Simulation summary

We ran PBE on A15 GaV3 (remark: doubtful) and found that its total magnetic moment per atom is 0.16 μ_B/atom.
We ran PBEsol on NaH2As3O9 [P-1] and found that its d_max from O to its first coordination shell is 1.863 Å.
When InSb [Cmcm] is calculated with PET-MAD-S 1.6 (machine-learned potential), the formation enthalpy is -0.05 eV per atom. Measurements on InSb (F-43m) find a formation enthalpy of -30.5 kJ/mol.
When LaGa2BO6 [R32] is calculated with MACE-MPA-0 (machine-learned potential), the elastic stiffness coefficient c11 is 141.7 GPa, the elastic stiffness coefficient c12 is 220.1 GPa, the elastic stiffness coefficient c13 is 66.70 GPa, the elastic stiffness coefficient c33 is 204.1 GPa and the elastic stiffness coefficient c44 is -12.53 GPa.
We ran r2SCAN on TiNb3O8 [Cmmm] and found that its crystallographic density D_x is 5.489 g/cm^3, its mean nearest-neighbour distance is 1.985 Å, its lattice parameter along the a axis is 6.747 Å, its b-axis lattice constant is 6.867 Å, its cell parameter along the c axis is 5.936 Å and its Ti-site bond length averaged over the 6 nearest neighbours is 1.988 Å.
When ZnCdS2 [P3m1] (-1.5% (0001) biaxial strain) is calculated with PET-OMat-S (machine-learned potential), the mean atomic volume is 22.6 Å³/atom.
We ran LDA on Ta2N [P-3m1] and found that its mean atomic volume is 12.9 Å³/atom.
When Ti2ZrPb3O9 [Pmm2] (+0.8% (001) biaxial strain) is calculated with PET-OMat-S (machine-learned potential), the mean atomic volume is 14.2 Å³/atom.
When B2 AuZn [Pm-3m] is calculated with r2SCAN, the incompressibility is 136 GPa. In experiments on it, the bulk modulus is 131.5 GPa (single crystal, from measured elastic constants).
When Pd2GeSi [Cm] (on the lattice of Ni2GeSi) is calculated with r2SCAN, the DOS within ~0.4 eV of E_F is 0.191 states/eV per atom.
We ran PBEsol on Co6NbTi [P-6m2] and found that its mean atomic volume is 11.3 Å³/atom.
When Ni2Co3Si10 [C2/m] (+3% [010] uniaxial strain) is calculated with PBE, the mean atomic volume is 13.1 Å³/atom.
We ran SevenNet-l3i5 (machine-learned potential) on GaIn2AlAs4 [P-42m] (+1.6% [001] uniaxial strain) (remark: without LO-TO splitting) and found that its ω_max(Γ) is 306 1/cm.
We ran PBE on MgZn2Se3 [P3m1] (at 2 GPa) and found that its calculated minimum direct energy gap is 1.532 eV.
We ran PET-OMAD-S (machine-learned potential) on SiGe [P63/mmc] and found that its structural energy difference relative to the Cc form is 263.7 meV per atom.
When VO2 [P42/mnm] (on the lattice of NbO2) is calculated with AM05, the DOS within ~0.2 eV of E_F is 0.701 states/eV per atom, the spin polarization P close to the Fermi level is 99.11 % and the largest on-site spin moment is 1.097 μB.
When CuBaF2Cl2 [R-3m] is calculated with PW91+U (remark: doubtful), the DOS within ~0.2 eV of E_F is 0.281 states/eV per atom and the spin polarization P close to the Fermi level is -97.62 %.
When PbZrCa2O6 [P4/mmm] is calculated with PBEsol, the calculated minimum direct energy gap is 2.083 eV.
When HgSnSeTe [Pmm2] (+4.5% [010] uniaxial strain) is calculated with r2SCAN, the DOS within ~0.2 eV of E_F is 0.204 states/eV per atom, the average v_F is 6.901 10⁵ m/s and the uniaxial stress (tension positive) is 3.078 GPa.
When Li2Ca4ZnCd [R-3m] (+3% biaxial strain in the (0001) plane) is calculated with PBEsol, the DOS within ~0.2 eV of E_F is 0.962 states/eV per atom, the strain-induced change in total energy is 7.070 meV per atom and the ⟨σ_∥⟩ (tension positive) is 1.468 GPa.
When a 2D sheet of Bi2Br3I3 is calculated with HSE06@PBE, the calculated minimum direct energy gap is 3.581 eV.
We ran PBEsol on NbTi2Hf2N5 [Cm] (+2% [001] uniaxial strain) and found that its calculated VBM–CBM gap is 0.00 eV.
We ran TPSS on BaSO3 [P21/m] (remark: doubtful: it includes the strain energy of another functional's geometry) and found that its formation enthalpy is -2.18 eV per atom. Experimentally, it has a formation enthalpy of -281.9 kcal/mol (298 K).
We ran PBE on ZnGeO3 ilmenite (+1% [1-100] uniaxial strain) and found that its average electron effective mass is 0.21 mₑ.
We ran PBEsol on Ir2NbTa [P4/mmm] (remark: without LO-TO splitting) and found that its ω_max(Γ) is 226 1/cm.
We ran PBE on HgMg5 [P2/m] and found that its lowest zone-center optical phonon frequency (negative if imaginary) is 31.91 1/cm.
We ran HSE03 on AlSc5N6 [P2/m] and found that its calculated minimum direct energy gap is 0.929 eV.
When Mg3STe2 [I-4m2] is calculated with PBE, the incompressibility is 40 GPa.
When Ag3Cl2Br [P-6m2] (at the lattice parameters of Na3Cl2Br) is calculated with MACE-MPA-0 (machine-learned potential) (remark: without LO-TO splitting), the ω_max(Γ) is 183 1/cm.
When VHfN2 [P-6] is calculated with r2SCAN, the formation enthalpy is -1.42 eV per atom.
We ran PBE+U on Na2TaVO6 [P4/mmm] and found that its mean atomic volume is 11.8 Å³/atom.
When Bi2Ni2TiSr [R3m] (+1.6% (0001) biaxial strain) is calculated with PBEsol, the lattice parameter along the a axis is 4.441 Å, the cell parameter along the c axis is 23.52 Å, the crystallographic density D_x is 8.320 g/cm^3, the mean nearest-neighbour distance is 2.568 Å, the smallest first-neighbour distance of titanium is 2.267 Å and the d_max from Ti to its first coordination shell is 2.267 Å.